{"compound": "PbRuO4", "space_group": "P-421m", "system": "-3% biaxial strain in the (100) plane", "method": "GGA-PBE", "remark": "doubtful: the average over energy may be far from the value at the Fermi level itself, and can even change the other way", "density of states within about 0.4 eV of the Fermi energy [states/eV per atom]": 0.433}
{"compound": "Bi1 K1 O6 Zr2", "space_group": "Pmm2, no. 25", "method": "GGA-PBE", "maximum first-shell bond length around zirconium [Å]": 2.275}
{"compound": "O10 Sb1 Ta3", "space_group": "Pm, no. 6", "method": "GGA-PBEsol", "shortest center-to-vertex distance in the O coordination polyhedron [Å]": 1.823, "maximum first-shell bond length around oxygen [Å]": 2.038}
{"compound": "As2 In2 Sc1 Ta1", "space_group": "F222, no. 22", "method": "PET-OMAD-S (machine-learned potential)", "lowest optical phonon frequency at Γ (imaginary shown as negative) [cm-1]": 54.52}
{"compound": "Cu2 Ge2 La1", "space_group": "I4/mmm, no. 139", "method": "SCAN", "density of states within about 0.2 eV of the Fermi energy [states/eV per atom]": 0.261}
{"compound": "La1 S3 Sc1", "space_group": "Pnma, no. 62", "system": "(010)-plane biaxial strain: -1.5%", "method": "PET-MAD-S 1.6 (machine-learned potential)", "cell volume per atom [A^3/atom]": 22.6}
{"compound": "PbSnO2", "space_group": "Cmc21", "method": "LDA", "cell volume per atom [A^3/atom]": 16.9}
{"compound": "ordered AlSe₀.₅S₀.₅", "space_group": "P6̄m2, no. 187", "method": "PET-OMat-S+D3(BJ) (machine-learned potential)", "remark": "without LO-TO splitting", "highest-frequency Γ mode without LO–TO splitting [cm-1]": 471}
{"compound": "Al2 Pb1", "space_group": "P3̄m1, no. 164", "method": "LDA", "cell volume per atom [A^3/atom]": 21.7}
{"compound": "Nb2 S1 Se2 Te1", "space_group": "P3m1, no. 156", "system": "ordered P3m1 structure with 8% unlike-atom pairs", "method": "rev-vdW-DF2", "density of states within about 0.4 eV of the Fermi energy [states/eV per atom]": 0.807}
{"compound": "ordered W₀.₅Mo₀.₅O₃", "system": "atomically thin sheet", "method": "WC", "calculated minimum direct band gap [eV]": 2.189}
{"compound": "Ge2 N8 Si1 Sn3", "space_group": "Pm, no. 6", "system": "+0.75% uniaxial strain parallel to [100]", "method": "RPBE", "calculated minimum direct band gap [eV]": 0.951}
{"compound": "rhombohedral Sb", "space_group": "R3̄m, no. 166", "system": "(0001) in-plane biaxial strain of +2%, no out-of-plane cell relaxation", "method": "CHGNet 0.3.0 (machine-learned potential)", "remark": "without LO-TO splitting", "highest-frequency Γ mode without LO–TO splitting [cm-1]": 90, "observed": "unstrained Sb (A7 (Sb-I), R-3m): highest zone-centre phonon = 149.8 cm⁻¹ (300 K, Raman spectroscopy)"}
{"compound": "Pb2CO2", "space_group": "I-4m2", "system": "on the lattice of Sn2CO2", "method": "PBE+D3(BJ)", "average distance from each atom to its closest neighbor [Å]": 2.105, "mean distance d_avg of the 4 nearest atoms from the Pb site [Å]": 2.139}
{"compound": "Ge2 Hg3 Mg1 Se8", "space_group": "C2, no. 5", "method": "GGA-PBE", "a-axis length [Å]": 8.229, "b-axis length [Å]": 11.54, "unit-cell parameter c [Å]": 8.232, "D_calc [g/cm3]": 5.960, "average distance from each atom to its closest neighbor [Å]": 2.492, "lattice angle β of the conventional cell [deg]": 90.02}
{"compound": "H1 Na1 Nb2 O6", "space_group": "R3, no. 146", "method": "GGA-PBE", "hole conductivity effective mass (directional harmonic mean) [m₀]": 2.274}
{"compound": "F3 Rb1 Zn1", "space_group": "Pm3̄m, no. 221", "method": "LDA", "D_calc [g/cm3]": 5.254, "average distance from each atom to its closest neighbor [Å]": 2.185, "a-axis length [Å]": 4.035, "mean distance d_avg of the 6 nearest atoms from the Zn site [Å]": 2.017, "observed": "a = 4.11 Å (cubic perovskite, low-temperature phase)"}
{"compound": "N2 Nb1 O1 Sc1", "space_group": "Cmmm, no. 65", "method": "GGA-PBE", "lowest optical phonon frequency at Γ (imaginary shown as negative) [cm-1]": 72.83, "one-third of the trace of the high-frequency dielectric tensor": 6.526, "polarization-averaged long-wavelength refractive index": 2.554}
{"compound": "In1 S1", "space_group": "P6₃/mmc, no. 194", "method": "SevenNet-0+D3(BJ) (machine-learned potential)", "bulk modulus B [GPa]": 38}
{"compound": "As2 Cd1 O6", "space_group": "P3̄1m, no. 162", "method": "GGA-PBE", "cell volume per atom [A^3/atom]": 11.7, "observed": "volume = 10.91 Å³/atom (293 K, diffraction)"}
{"compound": "Janus SnSSe", "method": "LDA", "calculated minimum direct band gap [eV]": 1.003}
{"compound": "Al2 C1 S1", "space_group": "P3m1, no. 156", "method": "LDA", "cell volume per atom [A^3/atom]": 15.1}
{"compound": "Mn2 Mo1 O7 Sn1", "space_group": "Cm, no. 8", "system": "(001)-plane biaxial strain: -2%", "method": "LDA", "remark": "doubtful: the gap is so narrow that the bands may be inverted", "electron band mass [m₀]": 1.57}
{"compound": "ordered CdSe₀.₂₅Te₀.₇₅", "space_group": "R3m, no. 160", "system": "(101̄0)-plane biaxial strain: +2%", "method": "GGA-PBEsol", "cell volume per atom [A^3/atom]": 33.3}
{"compound": "Fe", "space_group": "Im3̄m, no. 229", "system": "(001) in-plane biaxial strain of +1.6%, no out-of-plane cell relaxation", "method": "EAM (force field)", "strain energy [meV/atom]": 7.224, "average in-plane stress (tensile positive) [GPa]": 6.118}
{"compound": "Co3 Ni1 Si8", "space_group": "Pmmm, no. 47", "system": "(001)-plane biaxial strain: +1%", "method": "GGA-PBEsol", "cell volume per atom [A^3/atom]": 12.7}
{"compound": "Ni1 Pd1 Si2", "space_group": "P2₁/m, no. 11", "system": "(001)-plane biaxial strain: -1%", "method": "PET-OMAD-S (machine-learned potential)", "strain energy [meV/atom]": 1.812, "average in-plane stress (tensile positive) [GPa]": -2.189}
{"compound": "o-HfO₂", "space_group": "Pca2₁, no. 29", "system": "(001)-plane biaxial strain: +3%", "method": "GGA-PBEsol", "cell volume per atom [A^3/atom]": 11.4, "observed": "unstrained HfO2 (P21/c): volume = 11.53 Å³/atom (diffraction)"}
{"compound": "Co2 Ni1 Pt1 Si4", "space_group": "Pm, no. 6", "system": "at 3 gigapascals", "method": "GGA-PBE", "cell volume per atom [A^3/atom]": 12.6}
{"compound": "Mg1 S2 Sn1", "space_group": "P4/nmm, no. 129", "system": "at 4 gigapascals", "method": "rVV10", "hole conductivity effective mass (directional harmonic mean) [m₀]": 0.770}
{"compound": "4H-SiC", "method": "GGA-PBE", "electron band mass [m₀]": 0.35, "observed": "electron mass = 0.36 m_e (4H, conductivity)"}
{"compound": "As8 B5 In3", "space_group": "Pm, no. 6", "method": "GGA-PBEsol", "formation energy from the elements [eV atom⁻¹]": 0.28}